DFT results

niobium arsenide (NbAs) in I4_1md, no. 109, (110) plane strained biaxially by +1% by PET-OMat-S (machine-learned potential) -> mean atomic volume 18.1 Å³ per atom [measured: unstrained NbAs (I41md): volume 17.39 Å³/atom (diffraction)]
B5N4P in R3m, no. 160 by PET-MAD-S 1.6 (machine-learned potential) -> mean atomic volume 6.8 Å³ per atom
Ge2BiGaTe5 in P3m1 by rev-vdW-DF2 -> mean atomic volume 29.1 Å³ per atom
Heusler Co2VSi by DFT (PBE) (remark: doubtful) -> mean atomic volume 11.5 Å³ per atom
ordered Al0.75Ga0.25As in P-43m, no. 215, (111) plane strained biaxially by -0.75% by PBE+D3(BJ) -> mean atomic volume 22.6 Å³ per atom
SrCd2F6 in P-3m1 by revPBE+D3(BJ) -> mean atomic volume 14.7 Å³ per atom
GaAlPAs in Pmm2, no. 25, (001) plane strained biaxially by +0.5% by DFT (PBEsol) -> mean atomic volume 21.6 Å³ per atom
Ge2C in P3m1 by DFT (PBEsol) -> mean atomic volume 14.9 Å³ per atom
ordered GaAs0.25Sb0.75 in Fmm2, no. 42, Amm2 ordering, 50% unlike pairs by DFT (r2SCAN) -> mean atomic volume 27.2 Å³ per atom
CaCu5-type YCo5, -0.75% [0001] uniaxial strain by DFT (PBEsol) -> mean atomic volume 13.1 Å³ per atom [measured: unstrained YCo5 (P6/mmm): volume 14.02 Å³/atom (diffraction)]
Hf5B4N in R-3m by MACE-MPA-0 (machine-learned potential) -> mean atomic volume 13.8 Å³ per atom
tantalum (Ta) in Im-3m, no. 229 by EAM (force field) -> mean atomic volume 18.0 Å³ per atom [measured: volume 18.01 Å³/atom (diffraction)]
TaWCrC in P3m1 by DFT (LDA) -> mean atomic volume 12.5 Å³ per atom
Cd8SnSiGe2 in I4/mmm by DFT (r2SCAN) -> mean atomic volume 23.8 Å³ per atom
Ba2BiTaO6 in R-3, +1.6% biaxial strain in the (10-10) plane by DFT (PBEsol) (remark: doubtful: the cells may differ in a second way, such as a distortion that only some of them made, so their differences needn't come from the stated change) -> mean atomic volume 15.8 Å³ per atom
Fe2CuNi5 in Pmmm, no. 47, (001) plane strained biaxially by -0.5% by EAM (force field) -> mean atomic volume 11.2 Å³ per atom